Relaxed structures from a DFT study of Fe on Ge's site in GeO2 (P3121)

They can include metastable forms and reference structures, such as a clean host or a free molecule. Learned potentials proposed many of the starting structures, and made any amorphous part.

A periodic cell (FeGe23O48, charge +1, net moment 3 μB), relaxed in HSE06 with forces of up to 0.17 eV/Å left:
72
Lattice="-4.9875 -8.6387 0 -9.9751 0 0 0 0 -11.3487" pbc="T T T"
Ge -6.106 -1.978 -11.335
Ge -1.144 -1.948 -11.345
O -9.226 -4.737 -10.849
O -4.221 -4.695 -10.806
O -6.754 -0.377 -10.785
O -1.739 -0.409 -10.815
O -13.587 -7.318 -10.068
O -8.775 -7.347 -9.99
O -11.236 -3.009 -9.964
O -6.254 -3 -9.947
Ge -10.218 -4.325 -9.485
Fe -7.739 -0.006 -9.455
Ge -2.755 -0.001 -9.46
Ge -5.229 -4.314 -9.429
O -11.248 -5.634 -8.969
O -6.243 -5.637 -8.956
O -3.781 -1.302 -8.936
O -8.601 -1.327 -8.844
O -11.742 -8.268 -8.129
O -6.739 -8.228 -8.096
O -9.21 -3.943 -8.109
O -4.243 -3.905 -8.061
Ge -11.104 -6.661 -7.585
Ge -6.137 -6.691 -7.568
Ge -3.621 -2.361 -7.559
Ge -8.579 -2.472 -7.465
O -9.484 -6.952 -7.063
O -4.488 -6.912 -7.066
O -1.975 -2.594 -7.058
O -6.941 -2.68 -6.976
O -11.983 -6.083 -6.217
O -6.995 -6.042 -6.204
O -9.467 -1.738 -6.177
O -4.462 -1.707 -6.181
Ge -8.631 -6.283 -5.681
Ge -3.651 -6.278 -5.674
Ge -1.149 -1.944 -5.67
Ge -6.084 -1.962 -5.627
O -9.243 -4.727 -5.203
O -6.748 -0.425 -5.163
O -1.753 -0.401 -5.163
O -4.232 -4.735 -5.133
O -13.748 -7.345 -4.307
O -8.766 -7.336 -4.305
O -11.254 -3.009 -4.301
O -6.224 -3 -4.242
Ge -7.731 -8.634 -3.787
Ge -10.209 -4.304 -3.81
Ge -5.217 -4.327 -3.754
Ge -7.727 0.001 -3.782
O -11.216 -5.632 -3.322
O -6.261 -5.621 -3.26
O -8.757 -1.294 -3.256
O -3.767 -1.302 -3.27
O -11.734 -8.212 -2.401
O -6.74 -8.23 -2.411
O -9.222 -3.902 -2.43
O -4.251 -3.905 -2.362
Ge -11.071 -6.674 -1.941
Ge -6.133 -6.691 -1.895
Ge -8.634 -2.361 -1.89
Ge -3.631 -2.35 -1.891
O -9.446 -6.924 -1.394
O -4.478 -6.904 -1.385
O -6.988 -2.556 -1.352
O -1.996 -2.593 -1.366
O -11.926 -5.97 -0.583
O -6.961 -6.049 -0.505
O -9.468 -1.731 -0.495
O -4.489 -1.679 -0.513
Ge -3.591 -6.169 -0.095
Ge -8.609 -6.279 -0.009
